{"compound": "PbSnSeTe", "space_group": "#160", "system": "(112̄0) surface, 6.6 Å film", "method": "HSE06@PBE", "electron affinity (EA) [eV]": 3.91}
{"compound": "Zr2TaC", "space_group": "P63/mmc", "system": "neutral Ta interstitial, 32-atom cell, from the pure elements", "method": "DFT-PBEsol", "ΔEf [eV]": 1.94}
{"compound": "Heusler VMn2Al", "space_group": "Fm-3m", "method": "DFT-PBE", "remark": "doubtful", "magnetization M [μ_B/atom]": 0.50, "lab value": "saturation moment per atom 0.485 μB (full Heusler, 5 K, magnetisation)"}
{"compound": "HfCoB", "space_group": "#189", "method": "DFT-r2SCAN", "remark": "doubtful: the average over energy may be far from the value at the Fermi level itself, and can even change the other way", "density of states within about 0.4 eV of the Fermi energy [states/eV per atom]": 0.376}
{"compound": "Pb₈TeSSe₆", "space_group": "#10", "method": "GFN1-xTB (tight binding)", "atomic volume [Å3/atom]": 26.1}
{"compound": "InGaN2", "space_group": "R3m", "system": "(11-20) surface, 10.2 Å film", "method": "DFT-PBE", "electron affinity (EA) [eV]": 4.65}
{"compound": "TaNb3P4", "space_group": "Pm", "system": "neutral Nb vacancy (site 2 of 3), 32-atom cell", "method": "DFT-PBE", "mean outward displacement of first-shell atoms from the defect site [Å]": -0.488, "maximum atomic displacement in the host lattice [Å]": 1.367}
{"compound": "InAlTe2", "space_group": "P-6m2", "method": "rev-vdW-DF2", "hole effective mass mh* harmonically averaged over directions [m0]": 0.213, "Hill-averaged shear modulus GH [GPa]": 13.59, "Young's modulus E in the Hill approximation [GPa]": 33.99, "single-crystal elastic constant C11 [GPa]": 58.17, "single-crystal elastic constant C12 [GPa]": 17.53, "single-crystal elastic constant C13 [GPa]": 8.96}
{"compound": "YSb", "space_group": "F-43m", "system": "Zr substituting for Y, 1 in 16", "method": "SevenNet-l3i5 (machine-learned potential)", "substitution energy [eV]": 0.71}
{"compound": "TiPt₃", "system": "film with its surfaces parallel to the (111) planes, about 9 Å thick, with Ni for the outermost Pt", "method": "vdW-DF-cx", "E_vac − EF [eV]": 4.42}
{"compound": "zinc metastannate", "space_group": "#12", "method": "DFT-r2SCAN", "me* [m0]": 0.27}
{"compound": "HfSiC₂", "space_group": "#8", "method": "DFT-PBEsol", "atomic volume [Å3/atom]": 12.7}
{"compound": "NbSnSe₄", "space_group": "#164", "system": "neutral Sn vacancy, 24-atom cell", "method": "r²SCAN+D3(BJ)", "density of states within about 0.4 eV of the Fermi energy [states/eV per atom]": 0.669}
{"compound": "O3-type sodium chromium disulfide", "system": "neutral S vacancy, 28-atom cell", "method": "DFT-PBEsol", "net spin magnetization integrated over the cell [μB]": 21, "largest local magnetic moment (spin contribution) [μB]": 2.684}
{"compound": "YAlO3", "space_group": "R-3c", "system": "(11-20) surface, 10.6 Å film", "method": "DFT-r2SCAN", "electron affinity (EA) [eV]": 2.03}
{"compound": "HfC", "space_group": "P63mc", "system": "neutral C vacancy (site 2 of 2), 32-atom cell, C-rich", "method": "MS2", "remark": "doubtful: it includes the strain energy of another functional's geometry", "ΔEf [eV]": 2.09}
{"compound": "PtCoOSe", "space_group": "#160", "system": "(112̄0) surface, 9.4 Å film", "method": "revPBE", "remark": "doubtful: it includes the strain energy of another functional's geometry", "surface energy σ [J/m^2]": 0.35}
{"compound": "HfSn₂SiO₈", "space_group": "#35", "system": "Ge on the Sn site (site 1 of 2), 1 in 8", "method": "DFT-PBEsol", "substitution energy [eV]": 0.39}
{"compound": "niobium diselenide", "system": "As on the Se site in a sheet, 5.56% As", "method": "DFT-PBEsol", "remark": "doubtful: the cells may differ in a second way, such as a distortion that only some of them made, so their differences needn't come from the stated change", "E_vac − EF [eV]": 5.53}
{"compound": "Ga₂TeSe", "space_group": "#160", "system": "nanosheet, 1 layer", "method": "vdW-DF2", "remark": "doubtful", "electron affinity (EA) [eV]": 3.80}
{"compound": "TiSn₃S₈", "space_group": "#166", "system": "neutral Sn vacancy, 24-atom cell, from the pure elements", "method": "DFT-r2SCAN", "ΔEf [eV]": 2.30}
{"compound": "Mg₆S₃SeTe₂", "space_group": "#25", "system": "neutral Mg vacancy (site 2 of 6), 24-atom cell, from the pure elements", "method": "DFT-PBEsol", "ΔEf [eV]": 5.16}
{"compound": "ilmenite-type magnesium metastannate", "space_group": "#148", "system": "(0001) surface, 9.3 Å film", "method": "SevenNet-l3i5 (machine-learned potential)", "surface energy σ [J/m^2]": 0.85}
{"compound": "PdNiSi2", "space_group": "P21/m", "system": "neutral Si vacancy (8-fold site), 32-atom cell, from the pure elements", "method": "DFT-r2SCAN", "remark": "doubtful: it includes the strain energy of another functional's geometry", "ΔEf [eV]": 1.25}